First-principles data

We ran HSE06@PBE on Li2TaNbO6 (R-3) (+3% shear strain between [11-20] and [1-100]) and found that its calculated band gap is 4.7 eV.

We ran PET-OMat-S (machine-learned potential) on Co2Ni2Ag (R-3m) and found that its energy of formation is 0.2 eV/atom.

When wurtzite-derived ZnSiN2 (+1.5% uniaxial strain along [100]) is calculated with PBE, the hole mass (harmonic mean over directions) is 1.149 m_e.

We ran SCAN on In2BP2Sb (I4mm) and found that its density of states within about 0.2 eV of the Fermi level is 0.554 states/eV per atom.

We ran PBE on HfTi3Si3Ge (Pm) (+2% uniaxial strain along [001]) and found that its lattice constant a is 5.089 Å, its lattice constant b is 3.680 Å, its lattice constant c is 6.825 Å, its density is 6.223 g/cm³, its mean distance to the nearest neighbour is 2.535 Å and its shortest distance from Si to its first shell of neighbours is 2.413 Å.

As measured, LaGaO3 (Pnma) has a band gap of 4.4 eV. When rhombohedral perovskite LaGaO3 (started as R-3c) is calculated with r2SCAN, the calculated smallest direct gap is 4.201 eV.

When NbAlC2 (P4/mmm) is calculated with PBEsol, the volume is 10 Å³/atom.

When Sr2GaMnO5F (Pmmm) (+1.5% shear strain between [100] and [001]) is calculated with PBEsol (remark: not the ground state), the largest spin moment on one atom is 2.327 μB, the energy relative to the unstrained cell is 0.914 meV/atom and the shear stress is 1.734 GPa.

We ran PET-MAD-S 1.6 (machine-learned potential) on AgCuS (Cmcm) (+2.25% biaxial strain in the (100) plane, other dimensions held) and found that its energy relative to the unstrained cell is 5.144 meV/atom and its mean in-plane stress, positive in tension is 1.849 GPa.

When Mg2Zn2S3Se (Amm2) is calculated with HSE06@PBE, the calculated band gap is 3.1 eV.

When NiAgCu4Al2 (R3m) is calculated with PBE, the density of states within about 0.2 eV of the Fermi level is 0.308 states/eV per atom.

When YAlN2 (P4/mmm) is calculated with PBE, the hole mass (harmonic mean over directions) is 0.226 m_e.

We ran PBEsol on InGa3P2As2 (Pmm2) (+1% biaxial strain in the (001) plane) and found that its mean electron mass is 0.04 m_e.

When LuPb2AsO6 (P4/mmm) is calculated with PET-MAD-S 1.6 (machine-learned potential), the volume is 13 Å³/atom.

Experimentally, unstrained CuMnSb (cubic half-Heusler, F-43m) has an ordered moment of 3.9 μB (for Mn). We ran PBE on CuMnSb (I-4m2) (-1% uniaxial strain along [110]) and found that its density of states within about 0.4 eV of the Fermi level is 0.377 states/eV per atom, its largest spin moment on one atom is 3.940 μB, its energy relative to the unstrained cell is 0.274 meV/atom and its uniaxial stress, positive in tension is -0.503 GPa.

When Mn2OSe (R-3m) (at 5 GPa) is calculated with PBEsol, the net moment is 2.0 μB/atom.